{"compound": "CeS", "space_group": "Fm-3m", "method": "r2SCAN+D4", "lattice constant a [Å]": 5.789, "lab value": "a = 5.79 Å (cubic)"}
{"compound": "γ-tin nitride", "method": "SCAN", "lattice constant a [Å]": 9.037, "lab value": "a = 9.037 Å (γ, spinel)"}
{"compound": "BiCuOSe (bismuth copper oxyselenide)", "space_group": "P4/nmm", "method": "r2SCAN+D4", "lattice constant a [Å]": 3.904, "lattice constant c [Å]": 8.967, "lab value": "a = 3.927, c = 8.926 Å (powder XRD)"}
{"compound": "LiH (lithium hydride)", "space_group": "Fm-3m", "method": "BEEF-vdW", "lattice constant a [Å]": 4.021, "lab value": "a = 4.086 Å (NaCl type)"}
{"compound": "CaFe4Sb12", "space_group": "Im-3", "method": "PBEsol", "lattice constant a [Å]": 9.063, "lab value": "a = 9.162 Å (filled skutterudite)"}
{"compound": "Cs2HgSe2", "space_group": "Pbam", "method": "rVV10", "lattice constant a [Å]": 8.298, "lattice constant b [Å]": 10.285, "lattice constant c [Å]": 4.772, "lab value": "a = 8.185, b = 10.33, c = 4.711 Å (100 K, diffraction, on the paper's own axes)"}
{"compound": "scandium aluminate perovskite", "space_group": "Pnma", "method": "LDA", "lattice constant a [Å]": 5.179, "lattice constant b [Å]": 7.122, "lattice constant c [Å]": 4.869, "lab value": "a = 5.232, b = 7.205, c = 4.937 Å (283 K, diffraction, on the paper's own axes)"}
{"compound": "CdSc2S4", "space_group": "Fd-3m", "method": "PBE", "lattice constant a [Å]": 10.819, "lab value": "a = 10.733 Å (spinel)"}
{"compound": "RbH2PO4", "space_group": "I-42d", "method": "vdW-DF2", "lattice constant a [Å]": 7.662, "lattice constant c [Å]": 7.390, "lab value": "a = 7.58, c = 7.28 Å (H2_2 (KH2PO4 type))"}
{"compound": "PbFeO(BO3)", "space_group": "Pnma", "method": "HSEsol", "lattice constant a [Å]": 7.119, "lattice constant b [Å]": 5.941, "lattice constant c [Å]": 8.189, "lab value": "a = 6.984, b = 5.974, c = 8.345 Å (diffraction, on the paper's own axes)"}
{"compound": "C15 HfV2", "space_group": "Fd-3m", "method": "RPBE", "lattice constant a [Å]": 7.383, "lab value": "a = 7.412 Å (diffraction)"}
{"compound": "beta-Ti3Au", "space_group": "Pm-3n", "method": "PBE", "lattice constant a [Å]": 5.108, "lab value": "a = 5.096 Å (A15, X-ray diffraction)"}
{"compound": "alpha-Fe2O3", "space_group": "R-3c", "method": "revPBE", "lattice constant a [Å]": 5.051, "lattice constant c [Å]": 13.993, "lab value": "a = 5.034, c = 13.744 Å (powder XRD)"}
{"compound": "orthorhombic lanthanum gallate", "method": "revPBE", "lattice constant a [Å]": 5.635, "lattice constant b [Å]": 7.933, "lattice constant c [Å]": 5.588, "lab value": "a = 3.875 Å (perovskite, on the paper's own axes)"}
{"compound": "Mo3Sb7 (molybdenum antimonide)", "space_group": "Im-3m", "method": "AM05", "lattice constant a [Å]": 9.523, "lab value": "a = 9.559 Å (cubic Ir3Ge7-type, single crystal, X-ray diffraction)"}
{"compound": "CsTmZnTe3", "space_group": "Cmcm", "method": "HSE06+D3", "lattice constant a [Å]": 4.287, "lattice constant b [Å]": 16.343, "lattice constant c [Å]": 11.349, "lab value": "a = 4.347, b = 16.712, c = 11.516 Å (153 K, diffraction, on the paper's own axes)"}
{"compound": "NdAlGe", "space_group": "I41md", "method": "MS2", "lattice constant a [Å]": 4.208, "lattice constant c [Å]": 14.640, "lab value": "a = 4.231, c = 14.636 Å (tetragonal LaPtSi type, 173 K, single crystal x-ray diffraction)"}
{"compound": "Mn3O4", "space_group": "I41/amd", "method": "HSEsol", "lattice constant a [Å]": 5.702, "lattice constant c [Å]": 9.383, "lab value": "a = 8.14 Å (α, hausmannite, tetragonal, large F-centred cell, approximate, X-ray diffraction)"}
{"compound": "FeOCl", "space_group": "Pmmn", "method": "BEEF-vdW", "lattice constant a [Å]": 3.404, "lattice constant b [Å]": 3.721, "lattice constant c [Å]": 8.292, "lab value": "a = 3.302, b = 3.78, c = 7.917 Å (diffraction, on the paper's own axes)"}
{"compound": "Ni2TiAl", "space_group": "Fm-3m", "method": "RPBE", "lattice constant a [Å]": 5.947, "lab value": "a = 5.85 Å (L2_1 (Heusler))"}
{"compound": "Ag4V2O7 (silver pyrovanadate)", "space_group": "Pbca", "method": "HSE06", "remark": "it relaxed far from the starting structure", "lattice constant a [Å]": 10.858, "lattice constant b [Å]": 15.417, "lattice constant c [Å]": 19.761}
{"compound": "alpha-quartz GeO2", "space_group": "P3121", "method": "LDA", "lattice constant a [Å]": 4.889, "lattice constant c [Å]": 5.616, "lab value": "a = 4.98 Å (quartz)"}
{"compound": "paramelaconite (Cu4O3)", "method": "vdW-DF-cx", "lattice constant a [Å]": 5.815, "lattice constant c [Å]": 9.845, "lab value": "a = 5.837, c = 9.932 Å"}
{"compound": "YbCl2 (ytterbium(II) chloride)", "space_group": "Pbca", "method": "rVV10", "lattice constant a [Å]": 6.659, "lattice constant b [Å]": 12.982, "lattice constant c [Å]": 6.925, "lab value": "a = 6.7, b = 13.18, c = 6.96 Å (diffraction, on the paper's own axes)"}